Task: estimate the DFT (PBEsol) result for Fe3Cu3Se4 [Cm].
Answer: calculated VBM–CBM gap 0.00 eV

Q: What does PET-OMat-S+D3(BJ) (machine-learned potential) give for InAs [P6_3mc] (constrained to the InSb lattice)?
A: The frequency of the lowest Γ-point optical mode (negative values denote imaginary frequencies) is 48.13 1/cm.

Q: What does HSE06@PBE give for Ga2O3 [Ia-3]?
A: The calculated lowest direct bandgap is 4.293 eV.
Experimentally, Ga2O3 (β, C2/m) has a smallest direct gap of 4.9 eV (ARPES).

Task: estimate the PET-OMAD-S (machine-learned potential) result for ordered Ga0.25Al0.75As [Cc].
Answer: enthalpy of formation -0.40 eV per atom

Q: What does GFN1-xTB (tight binding) give for CSi2 [P-3m1]?
A: The volume per atom is 16.0 Å³/atom.

Q: What does SevenNet-l3i5 (machine-learned potential) give for ordered Sn0.5Ge0.25Si0.25 [R3m]?
A: The shear modulus (VRH average) is 18.31 GPa, the E_VRH is 49.53 GPa, the stiffness matrix element C11 is 73.28 GPa, the stiffness matrix element C12 is 39.57 GPa, the stiffness matrix element C13 is 46.56 GPa and the stiffness matrix element C33 is 101.2 GPa.

Task: estimate the optB88-vdW result for RbBiZr2O6 [P4/mmm] (remark: doubtful).
Answer: hole effective mass (harmonic mean over directions) 1.875 m₀

Q: What does DFT (PBEsol) give for TaMg [Pm-3m] (remark: doubtful: the cell is unstable against strain in DFT)?
A: The stiffness matrix element C11 is 72.09 GPa, the stiffness matrix element C12 is 133.1 GPa and the stiffness matrix element C44 is 88.87 GPa.

Task: estimate the DFT (PBE) result for PdTe2 [P-3m1].
Answer: DOS within ~0.2 eV of E_F 0.510 states/eV per atom

Task: estimate the MACE-MPA-0 (machine-learned potential) result for Cs2HfI6 [Fm-3m].
Answer: volume per atom 48.3 Å³/atom
In experiments on Cs2HfI6 (Fm-3m), the volume is 43.46 Å³/atom (diffraction).

Task: estimate the DFT (PBE) result for Mn2PtNi5 [Cmmm].
Answer: DOS within ~0.2 eV of E_F 0.976 states/eV per atom, spin polarisation near the Fermi level 11.16 % and max. atomic spin moment m_s 3.148 Bohr magnetons

Q: What does DFT (PBEsol) give for LiScS2 [R-3m] (-1% (0001) biaxial strain)?
A: The calculated lowest direct bandgap is 2.353 eV.

Task: estimate the DFT (PBE) result for Re2MoO9 [I4/mmm] (I4/mmm-type order, 56% pairs of dissimilar atoms).
Answer: enthalpy of formation -1.75 eV per atom

Task: estimate the PET-OMAD-S (machine-learned potential) result for MgPbSSe [R3m] (-1.6% (11-20) biaxial strain).
Answer: energy relative to the unstrained structure 3.937 meV per atom and average in-plane stress (tensile positive) -1.754 GPa

Q: What does PET-MAD-S 1.6 (machine-learned potential) give for ZnGa2O4 spinel ([111] axis strained uniaxially by +1.2%)?
A: The energy relative to the unstrained structure is 1.283 meV per atom and the stress along the uniaxial loading direction (positive for tension) is 3.396 GPa.

Task: estimate the PBE+D3(BJ) result for InGaAlAs3 [P1].
Answer: hole effective mass (harmonic mean over directions) 0.123 m₀

Task: estimate the DFT (PBE) result for a two-dimensional (2D) nanosheet of HfVS4.
Answer: DOS within ~0.2 eV of E_F 0.444 states/eV per atom, spin polarisation near the Fermi level 86.64 % and max. atomic spin moment m_s 1.015 Bohr magnetons

Q: What does DFT (PBEsol) give for TaTiO4 [P-42_1m] (constrained to the TaNbO4 lattice) (remark: doubtful)?
A: The DOS within ~0.4 eV of E_F is 0.457 states/eV per atom and the spin polarisation near the Fermi level is 15.51 %.

Task: estimate the DFT (PBEsol) result for SnAl2 [P6222].
Answer: volume per atom 20.1 Å³/atom

Q: What does r2SCAN meta-GGA give for ferroelectric NaNO2 ([010] axis strained uniaxially by +0.8%)?
A: The CBM effective mass is 2.85 m₀.

Q: What does MACE-MPA-0 (machine-learned potential) give for Pb2ZrTiO6 [I4mm]?
A: The enthalpy of formation is -2.52 eV per atom.

Task: estimate the HSE06 hybrid DFT result for GeBi2Se2Te2 [R3m] (remark: doubtful: the step to a band edge, which was taken from another method's bands, may not hold here).
Answer: calculated VBM–CBM gap 0.28 eV

Task: estimate the PET-MAD-S 1.6 (machine-learned potential) result for Ta2NbWRu4 [P4mm] (pressurized to 2 GPa).
Answer: volume per atom 15.4 Å³/atom

Q: What does DFT (PBE) give for γ′-Fe4C ([110] axis strained uniaxially by +2.4%)?
A: The DOS within ~0.2 eV of E_F is 1.015 states/eV per atom, the spin polarisation near the Fermi level is -67.82 %, the max. atomic spin moment m_s is 2.797 Bohr magnetons, the energy relative to the unstrained structure is 1.805 meV per atom and the stress along the uniaxial loading direction (positive for tension) is 2.631 GPa.

Q: What does PET-OMAD-S (machine-learned potential) give for GaBP2 [R3m] (+2% biaxial (0001) strain at constant perpendicular cell length) (remark: without LO-TO splitting)?
A: The ω_max(Γ) is 700 1/cm.

Task: estimate the HSE06@PBE result for ZrHfSe4 [P-4m2].
Answer: calculated VBM–CBM gap 1.11 eV

Q: What does HSE06@PBE give for Zr2N2O [I4/mmm] (pressurized to 1.5 GPa)?
A: The calculated lowest direct bandgap is 3.318 eV.

Task: estimate the DFT (PBEsol) result for ordered In0.5Al1.5O3 [Cm].
Answer: ρ_calc 4.575 g cm⁻³, mean distance to the closest neighbouring atom 1.824 angstrom, a 12.24 angstrom, lattice parameter b 3.047 angstrom, cell length c 5.825 angstrom and ∠(a, c) of the conventional cell 103.0 degrees

Task: estimate the PET-OMat-S (machine-learned potential) result for TaTi3Si4 [Pmmm].
Answer: enthalpy of formation -0.46 eV per atom

Task: estimate the HSE06@PBE result for Sn3CdO4 [C2/m].
Answer: calculated VBM–CBM gap 1.67 eV

Q: What does PET-MAD-S 1.6 (machine-learned potential) give for ordered Mg0.5Hg0.5S [R3m]?
A: The volume per atom is 24.4 Å³/atom.

Task: estimate the MACE-MPA-0 (machine-learned potential) result for IrCo2NiAl4 [Pmmm] (-2.25% (001) biaxial strain).
Answer: volume per atom 12.1 Å³/atom